Simulation summary

Q: What does DFT-PBEsol give for monoclinic Na$_2$AgAl$_3$O$_6$ (C2/m)?
A: The theoretical density is 4.632 g/cm³, the mean nearest-neighbour distance is 2.053 angstrom, the cell length a is 4.995 angstrom, the unit cell dimension b is 8.651 angstrom, the c-axis lattice parameter is 5.738 angstrom and the β (conventional cell) is 106.9 °.

Q: What does PBE+D3(BJ) give for a free-standing 2D crystal of monoclinic MoReS$_4$ (Cm) (1-layer-thick film)?
A: The cleaving energy is 0.58 J m-2.

Task: estimate the optB86b-vdW result for the (110) facet of Mo (molybdenum) (20.1 Å thick film).
Answer: electronic DOS in a window of about ±0.2 eV centered on the Fermi energy 0.779 states/eV per atom

Q: What does HSE06@PBE give for triclinic ordered SnS$_{1.75}$Se$_{0.25}$ (P1)?
A: The calculated largest spacing between adjacent energy levels near the Fermi level is 1.673 eV and the calculated HOMO-LUMO energy gap ΔE$_{HL}$ is 1.673 eV.

Q: What does rev-vdW-DF2 give for I substituting for Te (next to 3 Ge and 3 Sb) in Ge2SbAsTe5 (P3m1) (20% I)?
A: The cell length a is 4.293 angstrom, the c-axis lattice parameter is 17.10 angstrom, the average of the 6 shortest interatomic distances from the doping site is 3.331 angstrom and the relative variation of the volume per atom is 5.143 %.

Q: What does rVV10 give for monoclinic MnFeCl$_4$ (C2/m)?
A: The atomic volume is 22.1 A^3/atom.

Q: What does hybrid DFT (HSE06) give for rhombohedral ScAgS$_2$(11$\bar{2}$0) (R3m) (7.4 Å thick film)?
A: The electron affinity (EA) is 3.49 eV.

Task: estimate the DFT-PBEsol result for FeB-type hafnium monosilicide (Pnma).
Answer: atomic volume 16.7 A^3/atom
When HfSi (Pnma) is measured, the volume is 16.97 Å³/atom (diffraction).

Q: What does PET-OMat-S (machine-learned potential) give for hexagonal LaCu$_3$Pt$_2$ (P6/mmm)?
A: The θ$_D$ from the mean sound velocity is 260.5 K.

Q: What does HSE06@PBE give for a free-standing 2D crystal of rhombohedral BiSbSeTe$_2$ (R3m) (2 monolayers)?
A: The calculated E$_g$ (direct) is 0.728 eV.

Q: What does HSE03 give for Ca substituting for Ba in BaSrTi2O6 (Cm) (1 in 4) (remark: doubtful: the cells may differ in a second way, such as a distortion that only some of them made, so their differences needn't come from the stated change)?
A: The calculated largest spacing between adjacent energy levels near the Fermi level is 3.170 eV and the calculated HOMO-LUMO energy gap ΔE$_{HL}$ is 3.170 eV.
In the lab, Ba0.5Sr0.5TiO3 (alloy, Pm-3m) shows an optical gap of 3.96 eV (film).

Task: estimate the PBE+D3(BJ) result for Hf2TiSe6 (C2/m).
Answer: cell length a 13.59 angstrom, unit cell dimension b 3.643 angstrom, c-axis lattice parameter 8.708 angstrom, theoretical density 7.040 g/cm³, mean nearest-neighbour distance 2.606 angstrom and β (conventional cell) 105.9 °